Simulation summary

compound; space group; system; functional; remark; result; experiment
half-Heusler ZrPtSn(100); -; -; r²SCAN; on (100), next to Pt; final-state energy for H₂ dissociation onto adjacent sites (r2SCAN) -0.84 eV; -
Bi₃SbS₆; P2₁/m, #11; -; G0W0 with spin-orbit coupling; -; theoretical E_g 1.2 eV; -
strontium cyanate; R3c, #161; -; HSE06; -; theoretical E_g 5.6 eV; -
EuAg12Cd5Sn5SiTe12Se12; C2; -; r2SCAN+rVV10; -; "shear modulus μ 12 GPa; Young modulus 33 GPa"; -
La₂RhO₄; Cmce, #64; -; r²SCAN; -; formation energy from the elements -2.7 eV atom⁻¹; -
NaTb2Mg2Zr4B10; P-3m1; -; r2SCAN+rVV10; -; formation energy from the elements -0.8 eV atom⁻¹; -
KLiAgSbSe₄; I4̄, #82; -; an optimally tuned hybrid (PBE-based); -; "tuned SR EXX fraction 32.8 %; spread Ω of the Wannier function used in the optimal tuning 2.27 Å²"; -
LiCuO₂; Pnma, #62; -; PBE0; -; theoretical E_g 3.4 eV; -
Ca2BiCl; I41/amd; -; r²SCAN; -; theoretical E_g (direct) 1.26 eV; -
Sb₂TeSe₃; P2₁/m, #11; -; r2SCAN+rVV10; -; decomposition energy (negative if stable) 47 meV/atom; -
Cs₂C₁₄Te₃; P1̄, #2; -; r2SCAN+rVV10; -; bulk modulus K 56 GPa; -
Mn₄Pd₉In₃; I4/mmm, #139; -; r²SCAN; -; net magnetic moment μ 0.0 Bohr magnetons per atom; -
Ca2BeZn3P4; C2/m; (22-1) surface; r²SCAN; -; γ_surf 0.5 J/m2; -
Li2BaTa2O7; I4/mmm; neutral O vacancy; r²SCAN; -; M_tot(with vacancy) − M_tot(pristine) 0.00 μB; -
La₂ZnO₄; I4/mmm, #139; -; the study of doping limits (r2SCAN, against HSE06's band edges); -; "p-type Fermi-level pinning energy above the valence-band maximum 0.36 eV; E_CBM − E_pin for n-type doping 0.20 eV"; -
Ba2CuInS4; I-4; -; HSE06; -; net magnetic moment μ 0.0 Bohr magnetons per atom; -
Li₃In₃Rh₄F₂₄; R3̄, #148; -; PBEsol; -; bulk modulus K 38 GPa; -
Sr₂TaO₄; I4/mmm, #139; -; r²SCAN; -; volume per atom 15 Å³ per atom; -
AgIn₇V₇O₂₈(ClO₄); P1, #1; -; r2SCANh; -; volume per atom 14 Å³ per atom; -
YCuTe₂; R3m, #160; -; HSE06+D3; -; "theoretical E_g (direct) 1.75 eV; theoretical electronic band gap E_g with SOC included 0.43 eV; mass per unit volume 6.14 g/cm3; decomposition energy (negative if stable) 52 meV/atom"; YCuTe2 (low-temperature trigonal, P-3m1): band gap = 0.6 eV (ceramic)
ZnIn₁₆Al₁₄SiP₃₂(11̄0); P1, #1; -; r2SCAN+rVV10; -; γ_surf 1.0 J/m2; -
BaAu₂O₄; I4₁/a, #88; H at an interstitial site; the study of a defect (r2SCAN, against HSE06's band edges); -; ΔE_f of the defect at midgap under optimal growth conditions for its formation 1.47 eV; -
Hg₆Ta₃Pd₂S₆; P321, #150; -; r²SCAN; -; "mass per unit volume 10.31 g/cm3; decomposition energy (negative if stable) 61 meV/atom; crystal binding energy relative to isolated atoms 3.74 eV atom⁻¹; Fermi-level density of states 0.52 per eV per atom"; -
LaTeI; Pnma, #62; -; r2SCAN+rVV10; -; net magnetic moment μ 0.0 Bohr magnetons per atom; -
YMgAlGeO6; P21/c; (10-1) surface; r²SCAN; -; γ_surf 1.4 J/m2; -
Li₁₆Zn₈Ge₈O₃₁(O₂); P1, #1; -; r²SCAN; -; net magnetic moment μ 0.0 Bohr magnetons per atom; -
tricalcium silicate; P4/ncc, #130; -; r²SCAN; -; volume per atom 13 Å³ per atom; Ca3SiO5 (Cm): volume = 13.36 Å³/atom (diffraction)
Y2VO4(AsO4); I-4m2; -; GW (G0W0@r2SCAN); -; theoretical E_g 6.0 eV; -
InGaTe₂(123̄2); R3m, #160; -; r2SCAN+rVV10; -; γ_surf 0.3 J/m2; -
CdSb₂O₄; P4₂/mbc, #135; carriers: electrons; HSE06; -; smallest vertical energy difference, up to 5 eV, between the electron band and the next band near the conduction band edge in HSE06 0.27 eV; -
sodalite-type silica(111); -; -; r²SCAN; -; γ_surf 1.1 J/m2; SiO2 (amorphous): mean surface energy = 0.259 J/m² (296 K, heat of solution)
Cs₃BiS₄; Pnma, #62; -; r2SCAN+rVV10; -; formation energy from the elements -1.0 eV atom⁻¹; -